r2SCANh predicts that RbSc(SeO3)2 in P6_3mc (r2SCAN-optimized structure) has a calculated direct band gap of 5.63 eV. As measured, it has an optical gap of 4.9 eV (298 K, UV-vis diffuse reflectance).